DFT results

1. SnZrPb<sub>2</sub>O<sub>6</sub> in No. 123, using the Pb<sub>2</sub>TiSnO<sub>6</sub> cell parameters: DFT (PBEsol) directionally averaged hole effective mass (harmonic mean) 0.441 m₀
2. Sn<sub>2</sub>NiCu<sub>5</sub> in No. 25: SevenNet-0 (machine-learned potential) V/N 14.1 Å^3/atom
3. rock-salt NbC in Fm-3m, +2.4% biaxial strain in the (001) plane, other dimensions held: DFT (PBEsol) mean nearest-neighbour distance 2.224 angstrom, minimum first-shell distance around Nb 2.224 angstrom, distance from niobium to the furthest atom in its first coordination sphere 2.277 angstrom
4. HfZrTe2Se2, atomically thin sheet, biaxially strained in plane by +1.6%: PW91 calculated VBM–CBM gap 0.00 eV
5. Ga<sub>2</sub>AlIn<sub>3</sub>Sb<sub>6</sub> in No. 157: SCAN enthalpy of formation -0.14 eV/atom
6. Sb<sub>2</sub>Te<sub>2</sub>ClI in No. 156: PBE+D3(BJ) directionally averaged hole effective mass (harmonic mean) 0.594 m₀, shear modulus (VRH average) 13.83 GPa, VRH Young's modulus 34.83 GPa, C<sub>11</sub> 51.84 GPa, C<sub>12</sub> 18.42 GPa
7. K4ZnBi2 in C2221: DFT (PBEsol) enthalpy of formation -0.35 eV/atom
8. Co<sub>3</sub>Fe<sub>13</sub> in No. 123: DFT (PBE) length of lattice vector a 5.694 angstrom, c lattice constant 5.682 angstrom, theoretical density 8.137 g/cm^3, mean nearest-neighbour distance 2.461 angstrom
9. Li2ZrWO6 in P4/m: MACE-MPA-0 (machine-learned potential) (remark: without LO-TO splitting) top zone-centre optical mode 849 cm-1
10. AlCuPt<sub>2</sub> in No. 123: DFT (PBE) enthalpy of formation -0.68 eV/atom
11. Zn<sub>2</sub>MnMg<sub>3</sub>O<sub>6</sub> in No. 156, ordered, space group P3m1, 0% unlike pairs: SevenNet-0 (machine-learned potential) V/N 12.6 Å^3/atom
12. InAl2 in Cmcm: r2SCAN meta-GGA electronic DOS in a window of about ±0.2 eV centered on the Fermi energy 0.394 states/eV per atom
13. B11 CuTi, -3% [001] uniaxial strain, lateral dimensions fixed: PET-OMAD-S (machine-learned potential) total energy per atom referenced to zero strain 8.222 meV/atom, uniaxial stress (tension positive) -6.643 GPa
14. ordered Mg<sub>0.8</sub>Cd<sub>0.2</sub>O in No. 166: MACE-MPA-0 (machine-learned potential) bulk modulus B 145 GPa
15. AlGaInN<sub>3</sub> in No. 8, biaxially strained by +3% in the (001) plane: DFT (PBEsol) length of lattice vector a 12.48 angstrom, unit-cell parameter b 3.362 angstrom, c lattice constant 7.601 angstrom, theoretical density 5.489 g/cm^3, mean nearest-neighbour distance 1.962 angstrom, minimum first-shell distance around N 1.893 angstrom
16. InSbTe3 in R3m: DFT-LDA V/N 30.4 Å^3/atom
17. NbTaK<sub>2</sub>O<sub>6</sub> in No. 123, +4.5% [100] uniaxial strain, lateral dimensions fixed: DFT-LDA softest optical mode frequency at q = 0 (negative if unstable) -328.8 cm-1
18. AuAg<sub>3</sub>Mg<sub>4</sub> in No. 229, biaxially strained by -2.25% in the (001) plane: rSCAN electronic DOS in a window of about ±0.2 eV centered on the Fermi energy 0.268 states/eV per atom, average in-plane stress (σ<sub>xx</sub> + σ<sub>yy</sub>)/2 (tensile > 0) -1.586 GPa
19. cubic ZrSrO<sub>3</sub> in No. 221: WC calculated VBM–CBM gap 3.30 eV
20. CuNb in No. 187: DFT (PBEsol) electronic DOS in a window of about ±0.2 eV centered on the Fermi energy 0.799 states/eV per atom, Fermi velocity averaged over the Fermi surface 5.000 10⁵ m/s
21. rhombohedral FeF3 in R-3c: DFT (PBEsol) (remark: not the ground state) V/N 12.8 Å^3/atom; vs lab value: volume 12.98 Å³/atom (diffraction)
22. Ga3AlP3As in Cm, +3% biaxial strain in the (001) plane, other dimensions held: PET-OMat-S+D3(BJ) (machine-learned potential) total energy per atom referenced to zero strain 20.80 meV/atom, average in-plane stress (σ<sub>xx</sub> + σ<sub>yy</sub>)/2 (tensile > 0) 4.982 GPa
23. Li2Be2CTe in P4mm, at 10 GPa: PW91 calculated VBM–CBM gap 0.00 eV
24. Ta2V2Ni2C in I-4m2: DFT (PBE) length of lattice vector a 8.025 angstrom, c lattice constant 11.21 angstrom
25. NiPtSi in No. 216: DFT (PBEsol) (remark: without LO-TO splitting) top zone-centre optical mode 280 cm-1
26. MoZrO<sub>5</sub> in No. 6: DFT (PBEsol) directionally averaged hole effective mass (harmonic mean) 1.893 m₀
27. Zn<sub>4</sub>S<sub>3</sub>O in No. 156, biaxially strained by -2% in the (0001) plane: PBE+D3(BJ) total energy per atom referenced to zero strain 6.362 meV/atom, average in-plane stress (σ<sub>xx</sub> + σ<sub>yy</sub>)/2 (tensile > 0) -3.066 GPa
28. AlGaInSb<sub>3</sub> in No. 156: DFT (PBE) (remark: doubtful) shear modulus (VRH average) 21.31 GPa, VRH Young's modulus 54.94 GPa, C<sub>11</sub> 72.88 GPa, C<sub>12</sub> 35.27 GPa, C<sub>13</sub> 22.23 GPa, C<sub>33</sub> 85.15 GPa
29. La<sub>2</sub>Sr<sub>3</sub>K<sub>2</sub>O<sub>7</sub> in No. 71, uniaxially strained by +1.2% along [100]: DFT (PBEsol) V/N 18.2 Å^3/atom
30. Sn<sub>2</sub>CoMnO<sub>6</sub> in No. 146: rigid-ion Morse (force field) V/N 11.7 Å^3/atom
31. BiCs<sub>3</sub>SbBr<sub>9</sub> in No. 156, uniaxially strained by +1.2% along [1-100]: DFT (PBE) calculated VBM–CBM gap 2.32 eV
32. CoMg3O4 in Pm: DFT (PBEsol) magnetic moment 0.00 μB per atom